Calculated properties

Task: estimate the MACE-MPA-0 (machine-learned potential) result for AcOBr (actinium oxybromide) in P4/nmm.
Answer: cell volume per atom 23 Å3/atom
As measured, it has a volume of 22.62 Å³/atom (diffraction).

Task: estimate the DD-PBE0 result for Si_Sb in ordered KLi2As0.5Sb0.5 in Pmm2 (1 in 4).
Answer: calculated energy gap between occupied and unoccupied states 0.851 eV, total spin moment m_s of the cell 1 μB and maximum local spin moment 0.326 μB